Simulation summary

monoclinic ordered CoSi0.5Ge0.5 (No. 8) was studied in LDA, where its volume per atom equals 12 Å3/atom.
Within EAM (force field), Fe2CoPt5Ni4 (P1) is found to have a volume per atom of 12 Å3/atom.
Within PET-OMat-S (machine-learned potential), tetragonal ErAgTe2 (No. 113) is found to have a volume per atom of 29 Å3/atom.
Within MACE-MPA-0 (machine-learned potential), epsilon-FeSi-type NiSi is found to have a volume per atom of 11 Å3/atom. In the lab, NiSi (Pnma) shows a volume of 12.15 Å³/atom (diffraction).
tetragonal Cd2SePo (No. 122) was studied in HSE, where its volume per atom equals 33 Å3/atom.
Within PET-OMat-S (machine-learned potential), trigonal Ni9Ga3B2C (No. 164) is found to have a volume per atom of 11 Å3/atom.
tetragonal YRu4Sn6 (No. 121) was studied in r²SCAN, where its volume per atom equals 21 Å3/atom.
Within r²SCAN, K2NiF4-type Ca2GeO4 (No. 139) is found to have a volume per atom of 12 Å3/atom. In experiments on Ca2GeO4 (Pnma), the volume is 14.46 Å³/atom (295 K, diffraction).
Within r²SCAN, triclinic MgScRuIrZn2 (No. 1) is found to have a volume per atom of 15 Å3/atom.
monoclinic Sn4BiAsP (No. 11) was studied in GGA-PBEsol, where its volume per atom equals 26 Å3/atom.
Within SG4, AlInO2 (I4mm) is found to have a volume per atom of 15 Å3/atom.
Within r²SCAN, tetragonal ordered Sr0.8Ca0.2O (No. 87) is found to have a volume per atom of 17 Å3/atom.
Within SevenNet-0 (machine-learned potential), YSc2PtGa3Ge2 (Amm2) is found to have a volume per atom of 19 Å3/atom.
Within r²SCAN, trigonal Tl3In5Te4 (No. 156) is found to have a volume per atom of 34 Å3/atom.
orthorhombic LiSi2As3 (No. 44) was studied in HISS+SOC, where its volume per atom equals 21 Å3/atom.
Within GGA-PBEsol, tetragonal WPd4 (No. 87) is found to have a volume per atom of 15 Å3/atom.